rev-vdW-DF2 gives Ta2Te in P4/nmm a cell volume per atom of 22 A^3/atom. r2SCAN predicts that half-Heusler ScAuSn in F-43m has a cell volume per atom of 23 A^3/atom. Experimentally, ScAuSn (F-43m) has a volume of 22.04 Å³/atom (diffraction). r2SCAN predicts that MgMo2O5 in Cmcm has a cell volume per atom of 12 A^3/atom. r²SCAN+rVV10 gives BaSn2Cl6 in P-31m a cell volume per atom of 33 A^3/atom. r²SCAN+U gives FeO in Immm a cell volume per atom of 10 A^3/atom. When FeO (R-3m) is measured, the volume is 10.05 Å³/atom (10 K, diffraction). HSE06 gives Hf2MoO6 in Pbcn a cell volume per atom of 12 A^3/atom. r2SCAN predicts that Ba2MnS3 in Pnma has a cell volume per atom of 27 A^3/atom. In the lab, it shows a volume of 26.93 Å³/atom (diffraction). r²SCAN+rVV10 gives Si2(CN2)N2 in Pc (no spin) a cell volume per atom of 13 A^3/atom.